| crystal | space group | method | static εr | experimental value |
|---|---|---|---|---|
| Ca4GdO(BO3)3 | Cm | r2SCAN, with HSE06's ε∞ | 10.3 | static permittivity = 10.4 (along c, free permittivity ε33) |
| chalcopyrite CuGaS₂ | - | r2SCANh | 8.9 | static permittivity = 7.6 |
| ZnTe | F4̄3m, no. 216 | HSEsol | 9.9 | static permittivity = 10.1 |
| Ca2AlTaO6 | P21/c | PBE0 | 21.7 | Ca(Al0.5Ta0.5)O3 (alloy, perovskite, P21/c): static permittivity = 20 (ceramic, microwave frequency) |
| B1 KCl | - | DFT-HSE06 | 5.2 | static permittivity = 4.7 (sylvite, natural mineral) |
| tremolite (Ca₂Mg₅Si₈O₂₂(OH)₂) | - | r2SCANh | 6.4 | static permittivity = 7.6 (tremolite) |
| BaLa₂ZnO₅ | I4/mcm, no. 140 | PBE0 | 32.8 | static permittivity = 20.3 (ceramic, microwave frequency) |
| BiSbTeSe₂ | R3m, no. 160 | DFT (LDA) | 90.1 | BiSbTeSe2 (alloy, R-3m): static permittivity = 200 (in the basal plane, Drude-Lorentz fit of far-infrared reflectivity) |